Calculated properties

compound & space group & system & method & remark & result & lab value \\
\hline
BaSrCaMgSn2O8 & P3m1 & - & MACE-MPA-0 (machine-learned potential) & without LO-TO splitting & highest Γ-point phonon frequency 737 cm⁻¹ & - \\
monoclinic LaCuS2 & P2_1/c, No. 14 & +2% uniaxial strain along [010], other dimensions held & DFT-PBE & - & effective mass of electrons 0.49 m₀ & - \\
tetragonal Ba2NiO3F & P4/nmm, No. 129 & - & DFT-r2SCAN & - & largest single-site spin moment (m_max) 1.050 μ_B & - \\
rhombohedral Sc2Ge3Te6 & R3m, No. 160 & - & DFT-PBEsol & - & DOS near EF (about ±0.4 eV) 0.237 states/eV per atom & - \\
cubic PtCuIn & F-43m, No. 216 & - & DFT-PBEsol & - & elastic constant C44 16.01 GPa; Poisson's ratio (Hill) 0.449; polycrystalline P-wave velocity 3.582 km/s; polycrystalline transverse sound velocity 1.089 km/s; ΘD (elastic) 142.8 K & - \\
w-boron nitride & P6_3mc, No. 186 & - & GW (G₀W₀@PBEsol) & - & computed minimum direct band gap 10.16 eV & BN (hexagonal (h-BN), P63/mmc): smallest direct gap = 6.4 eV (film, 300 K, photocurrent spectroscopy) \\
trigonal InGaSb2 & P3m1, No. 156 & -2% uniaxial strain along [11-20] & PET-OMAD-S (machine-learned potential) & - & average volume per atom 31.2 Å3/atom & - \\
KHgBr3 & R3c & - & PET-OMat-S (machine-learned potential) & - & formation enthalpy -1.07 eV per atom & KHgBr3 (phase not stated): formation enthalpy = -550.2 kJ/mol, or -1.1405 eV/atom \\
gamma′-Fe4C & - & +2.4% uniaxial strain along [110] & DFT-PBE & - & net spin moment 1.64 μB/atom & - \\
monoclinic TaNb2CP2 & Cm, No. 8 & - & SevenNet-l3i5 (machine-learned potential) & without LO-TO splitting & highest Γ-point phonon frequency 511 cm⁻¹ & - \\
orthorhombic Pt3Zn3AlPb & Amm2, No. 38 & - & LAK & - & DOS near EF (about ±0.2 eV) 0.258 states/eV per atom & - \\
cubic cesium silver bismuth bromide & - & - & B3LYP & - & computed Eg 2.46 eV & band gap = 1.87 eV (cubic double perovskite, 300 K, optical absorption) \\